Calculated properties

r2SCAN gives the Cu<sub>2</sub>ThN<sub>2</sub> (10-12) surface (space group P-3m1, No. 164) an IP of 2.48 eV.
r2SCAN predicts that BaCo2GeSi (space group I4mm) has a density ρ of 6.18 g cm⁻³, a decomposition energy (negative if stable) of 115 meV per atom, an E<sub>coh</sub> per atom of 4.37 eV atom⁻¹ and a DOS at E<sub>F</sub> of 0.29 per eV per atom.
r2SCAN gives the AcThB<sub>2</sub>C<sub>2</sub> (11-1) surface (space group C2/m, No. 12) a surface energy σ of 1.11 J m⁻².
r2SCAN predicts that KVF<sub>6</sub> (space group R-3m, No. 166) has a ΔE<sub>f</sub> of -3.09 eV atom⁻¹.
r2SCAN gives the MgPdPt (100) surface (space group Cmmm, No. 65) a surface energy σ of 1.65 J m⁻².
r2SCAN predicts that YCoSb2 (space group C2/c) (no spin) has a density ρ of 7.27 g cm⁻³, an E<sub>coh</sub> per atom of 3.95 eV atom⁻¹ and a DOS at E<sub>F</sub> of 0.639 per eV per atom.
Quantum ESPRESSO (PBE, equivalent core) predicts that the −1%-strained surface terminated by NC–Si–NH–Si(O)–PH<sub>2</sub> dimers has a shift of the nitrogen 1s core level of -1.07 eV and a left-atom Si 2p core level shift of 1.36 eV.
r2SCAN predicts that LiAlO2 (space group P63mc) has a ΔE<sub>f</sub> of -2.94 eV atom⁻¹. As measured, LiAlO2 (P41212) has a formation enthalpy of -1190 kJ/mol (298 K, Kubaschewski's thermochemical tables).
HSE (32% exact exchange) gives C-doped Al<sub>18</sub>Ga<sub>30</sub>N<sub>48</sub> under −0.5% strain an energy relative to the unstrained binaries of 16 meV per cation.
PBEsol predicts that Sc2MgPo2Te2 (space group R-3m) has a V/N of 29.5 Å3/atom.
r²SCAN+rVV10 gives Ca<sub>2</sub>InN (space group Cmcm, No. 63) a magnetic moment per atom of 0.00 Bohr magnetons per atom.
r²SCAN+rVV10 gives CaZnSe<sub>2</sub> (space group P-4m2, No. 115) a density ρ of 4.67 g cm⁻³ and an E<sub>coh</sub> per atom of 3.51 eV atom⁻¹.
VASP (PBEsol) predicts that GaAs, doped with 10^17.4 cm⁻³ Zn, grown at 400 °C with anion share 0.7 (remark: an upper limit) has a log₁₀ of the charge carried by compensating defects in e per cm³ of 12.
r2SCAN gives YPtP (space group P-6m2, No. 187) a density ρ of 9.16 g cm⁻³, an E<sub>coh</sub> per atom of 5.91 eV atom⁻¹ and a DOS at E<sub>F</sub> of 0.356 per eV per atom.
HSE06 defect energies in mass-action equilibrium predicts that CuScO<sub>2</sub> doped to 10^20.4 cm⁻³ with calcium and prepared at a growth temperature of 950 °C, a copper share of 1 and an anion share of 0.6 (remark: in holes, at the solubility limit) has a log₁₀(doping limit/cm⁻³) of 18.79.
r²SCAN+rVV10 predicts that Cs2PbB6O12 (space group R-3c) has a magnetic moment per atom of 0.00 Bohr magnetons per atom.
PBE gives the CaAl<sub>4</sub> (103) surface (space group I4/mmm, No. 139) a work function Φ of 4.10 eV.
a hybrid's calculation of manganese's light (HSE06 ΔSCF on r²SCAN+U's structure, scaled to measurement) gives Zn<sub>3</sub>As<sub>2</sub>O<sub>6</sub> (space group Pbam, No. 55) a luminescence energy of divalent manganese of 2.27 eV.
r2SCAN predicts that ScIr<sub>3</sub>B (space group Pm-3m, No. 221) has a V/N of 14.0 Å3/atom. In experiments on ScIr3B (Pm-3m), the volume is 12.79 Å³/atom (diffraction).
HSE06 gives RhB<sub>3</sub>S<sub>3</sub> (space group Cm, No. 8) a calculated smallest direct gap of 3.18 eV.
r2SCAN predicts that Mn<sub>2</sub>Co<sub>2</sub>NiSb<sub>2</sub> (space group P-4m2, No. 115) has a largest atomic magnetic moment of 3.72 μ_B, a μ_0M_s of 1.13 T, a magnitude of the spin polarization at the Fermi level of 39 % and an energy of the lowest non-ferromagnetic order relative to the ferromagnetic state of 21 meV per magnetic atom.
r2SCAN predicts that SrScSn (space group I4/mmm, No. 139) has a density ρ of 4.45 g cm⁻³, a decomposition energy (negative if stable) of 19 meV per atom, an E<sub>coh</sub> per atom of 3.72 eV atom⁻¹ and a DOS at E<sub>F</sub> of 0.20 per eV per atom.
HSE06 predicts that Rb2PtCl4 (space group P4/mmm) has a calculated band gap of 3.50 eV.
Our DFT code (PBE) gives the cation-first AlGaIn2As4/AlGa3As2Sb2 interface with AlGa3As2Sb2 under +0% strain (remark: positive if it keeps its carrier in the second material) a valence band edge offset of 0.347 eV and a conduction band edge offset of -0.157 eV.